Computed values

CdGa4Sb4Te (R3m)
functional: PET-OMAD-S (machine-learned potential)
bulk modulus: 46 GPa

K2BaMo2O8 (R-3m)
functional: MACE-MPA-0+D3(BJ) (machine-learned potential)
volume: 17.8 Å³ per atom

CsMg4PAs2 (P4/mmm), -2% equibiaxial strain in (100)
functional: vdW-DF3-opt1
energy relative to the unstrained cell: 4.901 meV/atom
mean in-plane stress, positive in tension: -1.564 GPa

B19 MoIr, -3% [001] uniaxial strain
functional: HSE06
volume: 14.3 Å³ per atom
experimental value: unstrained MoIr (Pmma): volume 14.64 Å³/atom (diffraction)

WTiNb2C4 (Pmm2), in the WTiMo2C4 lattice
functional: r2SCAN
mean distance to the nearest neighbour: 2.186 Å
mean distance from the Nb site to its 6 nearest neighbours: 2.215 Å

MgHf2C (R3m)
functional: HSE06
density of states within about 0.2 eV of the Fermi level: 0.441 states/eV per atom
mean Fermi velocity: 4.833 10⁵ m/s

SrCa2LaNi (P4/mmm)
functional: r2SCAN
volume: 36.5 Å³ per atom

SrScAg5 (I-4m2)
functional: PBEsol
formation energy: -0.18 eV per atom

SbNS (P21/c)
functional: rVV10
mean electron effective mass: 0.63 electron masses

In4N2AsSb (Pmm2)
functional: HSE06
remark: without LO-TO splitting
highest zone-center phonon frequency: 447 cm⁻¹

Rb2AuI (R-3m)
functional: GAM
formation energy: -0.96 eV per atom

Ta3Tl (P4/mmm)
functional: vdW-DF3-opt1
lowest optical phonon at the zone centre (negative if imaginary): 104.4 cm⁻¹

CsTlZrBr6 (R3)
functional: r2SCAN
remark: doubtful: it includes the strain energy of another functional's geometry
formation energy: -1.77 eV per atom

FePt (P4/nmm)
functional: HSE06
remark: doubtful: it relaxed to a cell whose proportions differ from the given one's by over 8%
volume: 14.1 Å³ per atom
experimental value: FePt (P4/mmm): volume 13.80 Å³/atom (diffraction)

ZnGa2SiAs4 (I-42m), (100) biaxial strain, ε_∥ = +2%, ε_⊥ = 0
functional: HSE06
lowest optical phonon at the zone centre (negative if imaginary): 83.52 cm⁻¹

Nb3CuAu2Zn6 (Cmmm)
functional: PBEsol
lowest optical phonon at the zone centre (negative if imaginary): 51.12 cm⁻¹

In2BAlSb2P2 (P1)
functional: PET-OMat-S (machine-learned potential)
bulk modulus: 63 GPa

InScGaY2N5 (Cm)
functional: r2SCAN
volume: 15.4 Å³ per atom

Ir8CoRu (P4/m)
functional: AM05
density of states within about 0.4 eV of the Fermi level: 1.023 states/eV per atom
energy of mixing from Ir4Co and Ir4Ru in the I4/m structure: 5.042 meV/atom

Ga2Al4N3As3 (Cm)
functional: PET-MAD-S 1.6 (machine-learned potential)
remark: without LO-TO splitting
highest zone-center phonon frequency: 700 cm⁻¹

rhenium triboride (R-3m)
functional: PBEsol
volume: 9.0 Å³ per atom

In3CrNi2O6 (C2/m)
functional: PBEsol
energy of mixing from InCrO2 and InNiO2 in the R-3m structure: -6.479 meV/atom
Poisson's ratio (Hill average): 0.335
longitudinal speed of sound in a polycrystal: 5.668 km/s
transverse speed of sound in a polycrystal: 2.822 km/s
elastic Debye temperature: 409.9 K

KRb2P (Fm-3m)
functional: r2SCAN
shear modulus (Hill average): 5.57 GPa
Young's modulus (Hill average): 14.96 GPa
elastic constant C11: 16.89 GPa
elastic constant C12: 15.42 GPa
elastic constant C44: 15.22 GPa

Ta2PtGa3 (R-3m)
functional: r2SCAN
density of states within about 0.2 eV of the Fermi level: 0.359 states/eV per atom